Simulation summary

When Mg5SSeTe3 [R3m] is calculated with HSE06 hybrid DFT, the computed band gap is 2.5 eV. We ran HSE06@PBE on LaYAl2O6 [Imm2] (under uniaxial strain of -1.6% in the [100] direction) and found that its computed band gap is 6.0 eV. We ran HSE06 hybrid DFT on sodium titanium disulfide [P-3m1] (10 GPa) and found that its computed band gap is 0.0 eV. We ran DFT (PBEsol) on PbNiBiF [P4/nmm] (under uniaxial strain of +1.5% in the [001] direction) and found that its computed band gap is 0.0 eV. We ran revM11 on PbCd2STe2 [Imm2] and found that its computed band gap is 5.8 eV. When Ca3Al3Sn2TaO14 [P321] is calculated with r2SCAN0, the computed band gap is 5.9 eV. We ran PBEsol+DMFT on K2NbCl2Br4 [C2/m] (0.5 GPa) and found that its computed band gap is 0.0 eV. When GaBiC [R-3m] is calculated with rev-vdW-DF2, the computed band gap is 0.0 eV. We ran AM05 on Sc7Ni2Te2 [Imm2] (+3% uniaxial strain along [100]) and found that its computed band gap is 0.0 eV. When Ruddlesden–Popper Sr3Ti2O7 (+1.5% biaxial strain parallel to (100)) is calculated with HSE06 hybrid DFT, the computed band gap is 3.4 eV. When unstrained Sr3Ti2O7 (layered perovskite, I4/mmm) is measured, the band gap is 3.2 eV. When MnGe4Se5 [Immm] is calculated with DFT (PBEsol), the computed band gap is 0.0 eV. When AgNa2AsS4 [Pmn21] is calculated with DFT (PBEsol), the computed band gap is 1.3 eV. We ran HSE06@PBE on chalcopyrite magnesium silicon nitride (-1.2% biaxial strain parallel to (001)) and found that its computed band gap is 4.7 eV. Measurements on unstrained MgSiN2 (wurtzite-type superstructure, orthorhombic, Pna21) find a band gap of 5.6 eV (powder, X-ray absorption and emission spectroscopy). When Ca2LaPt2PdGa3 [Amm2] (9 GPa) is calculated with r2SCAN+SOC, the computed band gap is 0.0 eV. When SrCa3MgIn3 [R3m] (ordered R3m structure with 25% unlike-atom pairs) is calculated with r2SCAN meta-GGA, the computed band gap is 0.0 eV. When silicon dioxide [Ia-3d] is calculated with DD-PBE0, the computed band gap is 10.6 eV. Measurements on SiO2 (quartz, P3121) find a band gap of 9.0 eV (approximate).